According to r²SCAN, NaPd₂H (sodium palladium hydride) in Fd-3m has a formation energy of -0.19 eV/atom. At the r²SCAN level, Na₂Al₂STeSe₂ in C2 (on the lattice of Ag2Al2STeSe2) shows a static dielectric constant of 6.8. At the PET-MAD-S 1.6 (machine-learned potential) level, Bi₃Sb₂S in P-3m1 shows a bulk modulus of 62 GPa. At the DFT-LDA level, KNa₂P (potassium sodium phosphide) in Pmmn (-0.75% biaxial strain in the (001) plane) shows a calculated smallest direct gap of 0.171 eV. According to HSE, BaSi₆N₈O in Imm2 has a calculated smallest direct gap of 5.720 eV. According to r²SCAN, intermetallic Mg₂Sc₂Au₃Zn in P-4m2 has a resistivity from phonons at 300 K (in the basal plane) of 18.03 μΩ cm, a resistivity from phonons at 300 K (along c) of 17.63 μΩ cm, an electron-phonon coupling constant λ of 0.470 and an electrons' mean free path at 300 K of 6.573 nm. At the r2SCAN+D3(BJ) level, SrCdAsI in R-3m (-2% biaxial strain in the (0001) plane) shows a strain normal to the (0001) plane of 1.409 %. At the DFT-LDA level, intermetallic LaPdAuZn in R3m shows a formation energy of -0.67 eV/atom. According to WC, NbO (niobium oxide) in Pm-3m (+0.5% uniaxial strain along [111]) has a calculated band gap of 0.00 eV. Experimentally, unstrained NbO (Pm-3m) has a band gap of 0 eV (a metal, no gap). According to WC, HfZrCSe in R3m has a density of states within about 0.2 eV of the Fermi level of 0.112 states/eV per atom. According to AM05, Cs₂LiTlCl₆ (cesium lithium thallium chloride) in Fm-3m (+1.5% biaxial strain in the (001) plane) has a volume of 29.3 Å³/atom. According to r²SCAN, Sc₄InSiC₂ in P-6m2 has a density of states within about 0.2 eV of the Fermi level of 0.371 states/eV per atom. According to DFT-LDA, PdPtS₂ (palladium platinum sulfide) in I4₁22 has a bulk modulus of 140 GPa. At the DFT-LDA level, InAl₃N₂As₂ in Cm shows a volume of 16.8 Å³/atom. At the SOGGA level, rock-salt ScN (remark: without LO-TO splitting) shows a highest zone-center phonon of 313 cm-1. Experiment gives ScN (Fm-3m) a highest zone-centre phonon of 340.7 cm⁻¹ (film, spectroscopic ellipsometry). At the GGA-PBEsol level, InGaPSb in R3m shows a density of 5.188 g/cm³, a mean distance to the nearest neighbour of 2.526 Å, a lattice constant a of 4.229 Å, a lattice constant c of 41.83 Å and a mean distance from the P site to its 4 nearest neighbours of 2.522 Å.